Calculated properties

BaBiBS<sub>4</sub>(100) (C2/m) was studied in r²SCAN, where its surface energy equals 0.14 J/m2. Within r2SCAN+U, Sr<sub>2</sub>Fe<sub>2</sub>O<sub>5</sub> (Ima2) is found to have a volume of 13.6 Å³/atom. Measurements on it find a volume of 13.57 Å³/atom (diffraction). RhCu<sub>2</sub>Ga<sub>7</sub> (P4/mnc) (compare: mixture) was studied in GGA-PBEsol, where its volume in PBEsol equals 15.16 Å³ per atom and its formation energy in PBEsol equals -0.245 eV per atom. Within r2SCAN+rVV10, the (11-20) surface of GaC3NH12 (R3m) is found to have a surface energy of 0.09 J/m2. Within r2SCAN, with independent particles, Heusler Pd<sub>2</sub>TiIn is found to have a film's extinction coefficient k at 365 nm of 2.45 and a film's refractive index n at 365 nm of 3.24. Within r²SCAN, Fe<sub>7</sub>Rh (Im-3m) is found to have a density of 8.43 g/cm³, an energy above competing phases of 7 meV/atom, a cohesive energy of 4.84 eV/atom and a states at Fermi level of 0.75 per eV per atom. CrB-type YGe(001) (Cmcm) was studied in r2SCAN+rVV10, where its surface energy equals 1.29 J/m2. Within r²SCAN, AcNi2Si2 (C2/c) is found to have a density of 7.64 g/cm³, an energy above competing phases of -12 meV/atom, a cohesive energy of 5.15 eV/atom and a states at Fermi level of 0.47 per eV per atom. Within HSE, zinc-blende beryllium polonide (F-43m) is found to have a lattice thermal conductivity along a at 300 K by the Boltzmann equation in HSE06 of 57.27 W/(m K), a lattice thermal conductivity along b at 300 K by the Boltzmann equation in HSE06 of 57.27 W/(m K), a lattice thermal conductivity along c at 300 K by the Boltzmann equation in HSE06 of 57.27 W/(m K), a free path beyond which half of the heat is carried at 300 K by the Boltzmann equation in HSE06 of 174.5 nm, a mean lattice thermal conductivity with one isotope of each element at 300 K by the Boltzmann equation in HSE06 of 57.27 W/(m K) and a share of the heat-carrying phonons' scattering that is by four-phonon collisions at 300 K by the Boltzmann equation in HSE06 of 13.6 %. GaAlTe<sub>2</sub> (P-6m2) was studied in DD-r2SCANH with spin-orbit coupling, where its calculated band gap equals 1.60 eV. Within r2SCAN with the gap of HSE06, with independent particles, Gd2ZrO5 (Cmcm) is found to have a film's extinction coefficient k at 193 nm of 0.27 and a film's refractive index n at 193 nm of 2.72. olivine-type calcium orthogermanate was studied in PBE0 (remark: without LO-TO splitting), where its highest zone-center phonon equals 762 cm-1. Nd2IrAg (P21/m) was studied in r²SCAN, where its density equals 9.86 g/cm³, its energy above competing phases equals -5 meV/atom and its states at Fermi level equals 0.68 per eV per atom. Ti<sub>6</sub>CSe<sub>2</sub> (P-62m) was studied in r2SCAN, from the optical spectrum, where its plasma energy of the free electrons equals 2.18 eV. Within r2SCAN, with a whole hole, Ni<sub>3</sub>C (nickel carbide) (R-3c) (element: C, hole: whole) is found to have a first inflection of the C K edge with a whole hole of 283.7 eV, a first peak of the C K edge with a whole hole of 285.1 eV, a cross-section at the first peak of the C K edge with a whole hole of 3.646 Mb and a tallest peak of the C K edge with a whole hole of 285.1 eV. K<sub>4</sub>SnSe<sub>4</sub> (Pnma) was studied in r2SCAN+rVV10, where its bulk modulus equals 17 GPa. HfZrC2 (P4/mmm) was studied in r²SCAN, where its shear modulus equals 184 GPa and its Young's modulus equals 438 GPa. Within r²SCAN, half-Heusler TiPtSn(100) is found to have a surface energy of 1.95 J/m2. Zn<sub>2</sub>OS(102) (I-42d) was studied in r²SCAN, where its ionization potential equals 6.20 eV. Ga<sub>4</sub>TiO<sub>8</sub> (C2/m) was studied in r2SCANh, of the electrons alone, at long wavelengths, where its birefringence equals 0.141 and its refractive index equals 1.971. AgZn<sub>2</sub>BO<sub>4</sub> (I-42m) was studied in a thermal average over PBEsol's bands (fitted to HSE06's), where its electrons' conductivity mass on HSE06's bands equals 0.338 mₑ. GaAl<sub>2</sub>P<sub>3</sub> (P3m1) was studied in HSE, where its calculated band gap equals 2.24 eV. Hf<sub>5</sub>Pb<sub>2</sub> (Cmcm) was studied in r2SCAN+rVV10, where its volume equals 22.7 Å³/atom. Within r2SCAN+rVV10, Cd(SH)Br (P6<sub>3</sub>mc) is found to have a volume of 21.6 Å³/atom. Within HSE, inverse spinel NFO (Imma) (temperature: 300) (remark: without scattering by spins) is found to have a lattice thermal conductivity in its best direction at 300 K by the Boltzmann equation in HSE06 of 28.32 W/(m K), a mean lattice thermal conductivity with one isotope of each element at 300 K by the Boltzmann equation in HSE06 of 27.75 W/(m K), a lattice thermal conductivity along a at 300 K by the Boltzmann equation in HSE06 of 28.32 W/(m K), a lattice thermal conductivity along b at 300 K by the Boltzmann equation in HSE06 of 27.64 W/(m K) and a lattice thermal conductivity along c at 300 K by the Boltzmann equation in HSE06 of 26.58 W/(m K). Measurements on NiFe2O4 (inverse spinel, Fd-3m) find a thermal conductivity of 3.8 W/(m K) (298 K, approximate value). rock-salt CaTe (Fm-3m) was studied in a fit to the RPA's screening (on r2SCAN's bands), where its inverse range of the screening equals 1.18 Å⁻¹. The (0001) surface of Mn<sub>3</sub>TeO<sub>6</sub> (manganese orthotellurate) (R-3) was studied in r²SCAN, where its surface energy equals 0.74 J/m2. Ag<sub>2</sub>TiO<sub>3</sub> (silver titanate) (C2/c) was studied in r2SCAN+rVV10, where its density equals 6.67 g/cm³, its energy above competing phases equals 11 meV/atom and its cohesive energy equals 5.06 eV/atom. Within anisotropic Eliashberg theory in r2SCAN, NdCoSi<sub>2</sub> (Cmcm) is found to have a superconducting temperature by anisotropic Eliashberg theory in r2SCAN, with any correction for spin-orbit coupling of 2.5 K. α-CuVO<sub>3</sub> (R-3) was studied in r²SCAN, where its bulk modulus equals 128 GPa. Y<sub>3</sub>ThAs<sub>4</sub> (Cmmm) was studied in r²SCAN, where its magnetic moment equals 0.00 μB/atom. Within r2SCAN+U, spinel mercury chromite is found to have a density of 7.44 g/cm³ and an energy above competing phases of 9 meV/atom. Experiment gives it a density of 7540 kg/m³, or 7.54 g/cm³ (cubic F).